Computed values

When chalcopyrite copper indium diselenide is calculated with r²SCAN (remark: doubtful: the gap is so narrow that the bands may be crossed or inverted), the computed VBM–CBM gap is 0.04 eV. Experiment gives it a band gap of 0.98 eV (chalcopyrite). We ran GGA-PBE on the (110) surface of LiI (Fm-3m) (12.8 Å film) and found that its surface formation energy is 0.15 J m⁻². When C substituting for B in YB6 (Pm-3m) (16.7% C) is calculated with GGA-PBEsol, the electronic density of states near the Fermi level (within about 0.4 eV) is 0.238 states/eV per atom. When the (112̄0) surface plane of trigonal Cd₃S₂Se (P3̄m1, #164) (7.7 Å film) is calculated with r²SCAN, the IP is 5.35 eV. When the (101̄0) surface plane of trigonal AlSc₂N₃ (P3̄m1, #164) (8.1 Å film) is calculated with GGA-PBE, the electron affinity is 3.11 eV. When c-boron nitride is calculated with PET-OMAD-S (machine-learned potential), the mean atomic volume is 5.9 Å^3/atom. As measured, it has a volume of 5.91 Å³/atom (diffraction). We ran r²SCAN on the (010) surface plane of orthorhombic ordered Sn₀.₅Ge₀.₅O₂ (Cmmm, #65) (9.8 Å film) and found that its electron affinity is 6.12 eV. When Va_Cu⁰ in copper (27-atom cell) is calculated with LDA, the electronic density of states near the Fermi level (within about 0.4 eV) is 0.270 states/eV per atom. When monoclinic ordered In₀.₅Ga₀.₃Al₀.₂As (Pm, #6) is calculated with PET-OMat-S (machine-learned potential), the bulk modulus B0 is 55 GPa. We ran rSCAN on rhombohedral ordered Sn₁.₅Ge₁.₅N₄ (R3̄m, #166) and found that its computed largest eigenvalue gap in the neighborhood of the Fermi level is 1.313 eV and its computed HOMO-LUMO gap is 1.313 eV. We ran PBE+D3(BJ) on a sheet of 4H-SnS2 (P63mc) (2 layers) and found that its computed VBM–CBM gap is 1.45 eV. When bulk SnS2 (4-layer polytype, P63mc) is measured, the band gap is 2.22 eV (optical absorption). We ran GGA-PBE on the (100) surface plane of tetragonal AlNO₄ (I4̄, #82) (9.2 Å film) and found that its IP is 7.33 eV. When cubic ordered Ba₀.₇₅Sr₀.₂₅F₂ (Pm3̄m, #221) is calculated with GGA-PBE, the CBM effective mass is 0.66 m₀. When Ag substituting for Mg (10-fold site) in Mg4GaBi (R-3m) (1 in 16) is calculated with r²SCAN (remark: doubtful: it includes the strain energy of another functional's geometry), the substitution energy E_sub is 0.20 eV. We ran MACE-MPA-0+D3(BJ) (machine-learned potential) on Zn_Sb in rhombohedral BiSbTe₃ (R3m, #160) (1 in 7) and found that its substitution energy E_sub is 0.12 eV. When the (100) surface plane of orthorhombic VWO₄ (Cmmm, #65) (10.0 Å film) is calculated with GGA-PBE, the magnetic moment per atom is 0.28 μ_B/atom. When a sheet of MnNiP2S6 (C2) (1 layer) is calculated with rev-vdW-DF2, the electron affinity is 5.32 eV. When the (110) surface of RuIr (P4/mmm) (5.7 Å film) is calculated with GGA-PBEsol, the surface formation energy is 3.55 J m⁻². We ran PBE+D3(BJ) on rhombohedral BiSbSe₂Te (R3m, #160) and found that its a-axis lattice constant is 4.166 angstrom, its cell length c is 28.72 angstrom, its crystallographic density Dx is 7.114 g/cm^3, its mean nearest-neighbor separation is 2.903 angstrom and its average spacing between adjacent layers is 9.573 angstrom. As measured, BiSbSe2Te (R3m) has a = 4.16, c = 29.41 Å (powder XRD of crushed crystals). We ran GGA-PBEsol on Cd substituting for Li in LiBaBi (P-62m) (16.7% Cd) and found that its computed HOMO-LUMO gap is 0.000 eV. When As_Ga⁰ in trigonal ordered In₀.₅Ga₀.₅As (P3m1, #156) (36-atom cell, from the pure elements) is calculated with MACE-MPA-0 (machine-learned potential), the formation energy is 1.45 eV. When Va_F⁰ in trigonal IrRb₂F₆ (P3̄m1, #164) (27-atom cell) is calculated with GGA-PBE, the avg. 1NN radial relaxation around the defect (+ outward, − inward) is 0.026 angstrom and the maximum change in position of a host atom is 0.463 angstrom. When a slab model of the (110) surface of gallium antimonide (about 9 Å thick, with P for the outermost Sb) is calculated with LDA, the mean nearest-neighbor separation is 2.430 angstrom, the out-of-plane distance between the outermost atoms is 6.195 angstrom and the nearest-neighbour separation between a substitutional atom and the host film is 2.337 angstrom. We ran r²SCAN on Pt8GeSi7 (Pm) and found that its electronic density of states near the Fermi level (within about 0.4 eV) is 0.233 states/eV per atom. When vanadium on the titanium site in triclinic ordered Hf₀.₂₅Zr₀.₂₅Ti₀.₅N (P1̄, #2) (1 in 8) is calculated with r²SCAN, the electronic density of states near the Fermi level (within about 0.4 eV) is 0.402 states/eV per atom. When the (001) surface plane of B20 manganese monosilicide (P2₁3, #198) (9.0 Å film) is calculated with PET-OMat-S (machine-learned potential), the surface formation energy is 2.06 J m⁻². We ran GGA-PBE on the (11-20) surface of Cd2STe (R3m) (8.9 Å film) and found that its surface formation energy is 0.18 J m⁻². We ran GGA-PBEsol on the (010) surface of CuSc (Cmcm) (19.8 Å film) and found that its work function φ is 3.52 eV. We ran RPBE on Fe2CoPt2Ni3 (C2/m) (remark: doubtful: it includes the strain energy of another functional's geometry) and found that its formation energy is -0.14 eV atom⁻¹. When monoclinic In₂Au₃Sb (C2/m, #12) is calculated with GGA-PBE, the electronic density of states near the Fermi level (within about 0.2 eV) is 0.349 states/eV per atom. When the (010) surface plane of orthorhombic ordered Hf₀.₅Ti₀.₅O₂ (P2₁2₁2, #18) (10.1 Å film) is calculated with TPSS, the electron affinity is 3.77 eV. We ran PW91 on the (10-10) surface of wurtzite ZnTe (P63mc) (7.5 Å film) and found that its computed lowest direct bandgap is 1.715 eV. Experiment gives ZnTe (P63mc) a band gap of 2.3 eV (nanostructure, micro-photoluminescence of single nanowires at room temperature).